Simulation summary

[LDA] alpha-molybdenum ditelluride, -1.5% uniaxial strain along [1-100], other dimensions held: calculated energy band gap = 0.6 eV [lab value: MoTe2 (P63/mmc): band gap 0.85 eV (ionic gate spectroscopy)]
[AM05] SrAs₂ (P2₁/m, #11): formation energy per atom = -0.8 eV/atom
[HSE06] γ-cesium lead iodide, -0.8% uniaxial strain along [100]: cell volume per atom = 47 Å³/atom [lab value: unstrained CsPbI3 (Pnma): volume 44.39 Å³/atom (293 K, diffraction)]
[DD-r²SCANH] Cd₃ZnSe₄ (P4̄3m, #215), at 10 GPa: calculated energy band gap = 2.4 eV
[PBEsol] Al2CO (R-3m): K_0 = 195 GPa
[r2SCAN] B4NP2As (Pm): directionally averaged hole effective mass (harmonic mean) = 0.306 mₑ
[r2SCAN] GaAlBSb3 (Imm2): cell volume per atom = 25 Å³/atom
[r²SCAN+rVV10] CdZn₄O₅ (R3m, #160), +2% biaxial strain in the (0001) plane: cell volume per atom = 13 Å³/atom
[r2SCAN] ScIn2N3 (P3m1), +1% biaxial strain in the (0001) plane: a = 3.553 Å, c-axis lattice parameter = 8.483 Å, mass density = 5.670 g cm⁻³, average distance from each atom to its closest neighbor = 2.138 Å, minimum distance from In to its nearest neighbors = 2.165 Å, longest In–X distance (X = first-shell neighbor) = 2.182 Å
[r2SCAN] ScPtCuZn (F-43m): near-Fermi-level density of states (DOS, window half-width ≈ 0.2 eV) = 0.469 states/eV per atom, avg. Fermi velocity v_F = 6.814 10⁵ m/s
[PBEsol] AlPO2S2 (P1): aggregate shear-wave velocity V_S = 2.961 km/s, Debye temperature from elastic wave velocities = 364.7 K
[r²SCAN+rVV10] delafossite palladium cobaltate: cell volume per atom = 10 Å³/atom